{"formula": "VW", "sg": "Cmmm", "xc": "r2SCAN meta-GGA", "electronic density of states near the Fermi level (within about 0.2 eV) [states/eV per atom]": 0.915, "avg. Fermi velocity v_F [10⁵ m/s]": 4.902, "intraband plasma frequency ω_p (isotropic average) [eV]": 7.185, "orientationally averaged ρλ figure of merit [10⁻¹⁶ Ω m²]": 5.909}
{"formula": "Cd3Hg3Se2Te4", "sg": "Cm", "case": "-1.2% uniaxial strain along [010]", "xc": "r2SCAN meta-GGA", "remark": "without LO-TO splitting", "ω_max(Γ) [cm^-1]": 174}
{"formula": "Al2SbBi", "sg": "I-42d, #122", "xc": "MACE-MPA-0 (machine-learned potential)", "remark": "without LO-TO splitting", "ω_max(Γ) [cm^-1]": 275}
{"formula": "Al3N2As", "sg": "I-4m2, #119", "case": "in the unit cell of Al3N2P", "xc": "PET-MAD-S 1.6 (machine-learned potential)", "remark": "without LO-TO splitting", "ω_max(Γ) [cm^-1]": 667}
{"formula": "VSiGe", "sg": "P3_212, #153", "xc": "DFT-LDA", "electronic density of states near the Fermi level (within about 0.2 eV) [states/eV per atom]": 0.590}
{"formula": "WPtAg", "sg": "P4/nmm, #129", "case": "+2.4% equibiaxial strain in (001)", "xc": "TM", "electronic density of states near the Fermi level (within about 0.2 eV) [states/eV per atom]": 0.392, "E(ε) − E(0) [meV/atom]": 20.16, "average in-plane stress (tensile positive) [GPa]": 8.018}
{"formula": "NaSrTeI", "sg": "R3m, #160", "case": "in the unit cell of NaCaTeI", "xc": "r2SCAN meta-GGA", "average nearest-neighbour interatomic distance [Å]": 3.169, "mean distance between the strontium site and the 6 closest atoms [Å]": 3.281}
{"formula": "Mg2Cd3HgS6", "sg": "P3m1, #156", "xc": "PET-OMat-S (machine-learned potential)", "K_0 [GPa]": 53}
{"formula": "AlAsSiSe", "sg": "P3m1, #156", "xc": "rVV10", "K_0 [GPa]": 34}
{"formula": "Ca2SF2", "sg": "P-3m1", "xc": "PET-MAD-S 1.6+D3(BJ) (machine-learned potential)", "formation enthalpy [eV atom⁻¹]": -3.60}
{"formula": "TiSiC2", "sg": "P-4m2, #115", "case": "+0.8% [100] uniaxial strain", "xc": "PET-OMAD-S (machine-learned potential)", "average κ_L at 300 K [W/m-K]": 89.09, "basal-plane (⊥ c) lattice thermal conductivity at T = 300 K [W/m-K]": 104.1, "lattice contribution to the c-axis thermal conductivity at 300 K [W/m-K]": 59.00, "orientation-averaged phonon thermal conductivity at 300 K for isotopically pure material [W/m-K]": 97.51}
{"formula": "Ga7PBi6", "sg": "I-4m2", "xc": "r2SCAN meta-GGA", "formation enthalpy [eV atom⁻¹]": -0.04}
{"formula": "TaV2 Laves phase", "sg": "Fd-3m, #227", "xc": "SOGGA", "mean atomic volume [Å³ per atom]": 14.6, "lab value": "volume 15.29 Å³/atom (diffraction)"}
{"formula": "Ba3AlO", "sg": "Pm-3m", "xc": "rMS-RPBEl", "electronic density of states near the Fermi level (within about 0.2 eV) [states/eV per atom]": 0.996}
{"formula": "CsNaZnS2", "sg": "C2/c, #15", "xc": "DFT (PBEsol)", "orientationally averaged effective hole mass (harmonic average) [m_e]": 0.786}
{"formula": "B5N2P2As", "sg": "I-4m2, #119", "case": "at 7.5 GPa", "xc": "PET-OMat-S (machine-learned potential)", "mean atomic volume [Å³ per atom]": 9.4}
{"formula": "MgInBr2Cl", "sg": "P4/mmm, #123", "xc": "LDA (VWN)", "average electron effective mass [m_e]": 0.32}
{"formula": "silicon carbide (SiC)", "sg": "Cmmm, #65", "case": "at 4 GPa", "xc": "rev-vdW-DF2", "mean atomic volume [Å³ per atom]": 14.1, "lab value": "SiC (R3m) at ambient pressure: volume 10.35 Å³/atom (diffraction)"}
{"formula": "L12 Pt3Sn", "sg": "Pm-3m, #221", "case": "(001) in-plane biaxial strain of +2%, no out-of-plane cell relaxation", "xc": "r2SCAN meta-GGA", "remark": "without LO-TO splitting", "ω_max(Γ) [cm^-1]": 154}
{"formula": "Hf4Ni", "sg": "I4/m, #87", "case": "at 6 GPa", "xc": "HSE06 hybrid DFT", "mean atomic volume [Å³ per atom]": 19.0}
{"formula": "V3InO6", "sg": "R3", "xc": "DFT (PBEsol)", "lowest optical-branch frequency at the BZ center (negative for an imaginary mode) [cm^-1]": 125.7}
{"formula": "magnesium cyanamide (MgCN2)", "sg": "P6_3/mmc, #194", "case": "-1.2% [1-100] uniaxial strain", "xc": "HSE06 hybrid DFT", "mean atomic volume [Å³ per atom]": 10.8}
{"formula": "LaFClI", "sg": "R3m", "case": "+0.75% biaxial strain in the (0001) plane", "xc": "HSE06+D3", "theoretical smallest valence-to-conduction band gap at the same k-point [eV]": 4.300, "E(ε) − E(0) [meV/atom]": 1.085, "average in-plane stress (tensile positive) [GPa]": 0.881}
{"formula": "barium hexafluorotitanate (BaTiF6)", "sg": "Fm-3m, #225", "xc": "revTPSS", "theoretical bandgap energy [eV]": 5.01}